First-principles data

* LaB6 (lanthanum hexaboride) (#221), under an applied pressure of 7.5 GPa: DFT-PBEsol (remark: without LO-TO splitting) top optical phonon 1364 cm-1; vs measured: LaB6 (Pm-3m) at ambient pressure: highest zone-centre phonon = 1262 cm⁻¹ (single crystal, A1g mode, highest of the Raman-active modes, Raman scattering)
* zinc-blende GaAs (F-43m), +3% biaxial strain in the (001) plane, other dimensions held: GFN1-xTB (tight binding) energy relative to the unstrained cell 15.77 meV/atom, mean in-plane stress, positive in tension 3.267 GPa
* InAlGa2N3P (#6), biaxially strained by -1% in the (001) plane: RPBE energy relative to the unstrained cell 2.365 meV/atom, mean in-plane stress, positive in tension -2.471 GPa
* Ba2FeVO6 (#25), biaxially strained by -1.5% in the (100) plane: DFT-PBEsol theoretical band gap 0.0 eV
* BiSbSeTe2, 2D sheet, biaxial strain ε∥ = -1.5%: PET-OMAD-S (machine-learned potential) energy relative to the unstrained cell 2.834 meV/atom, mean in-plane stress, positive in tension -1.006 N/m
* SrZrO3 (SZO) (#127): DFT-PBE volume 14 Å³/atom; vs measured: SrZrO3 (Pnma): volume = 13.79 Å³/atom (diffraction)
* Sc5AlN6 (#12), +1.5% [100] uniaxial strain: DFT-r2SCAN volume 11 Å³/atom
* ordered Ge0.125Si0.875 (#146): DFT-PBEsol volume 18 Å³/atom
* Nb3Mo3Co7 (R3m): MACE-MPA-0 (machine-learned potential) volume 13 Å³/atom
* bcc tantalum, under an applied pressure of 2 GPa: DFT-PBE density of states within about 0.2 eV of the Fermi level 1.334 states/eV per atom, mean Fermi velocity 5.950 10⁵ m/s
* NaTl-type LiCd: DFT-PBEsol lattice constant a 6.612 Å, density 5.484 g/cm³, mean distance to the nearest neighbour 2.863 Å; vs measured: a = 6.701 Å (NaTl type (B32))
* ZrNb4C2N3 (R-3m), at 5 GPa: vdW-DF-cx density of states within about 0.2 eV of the Fermi level 0.407 states/eV per atom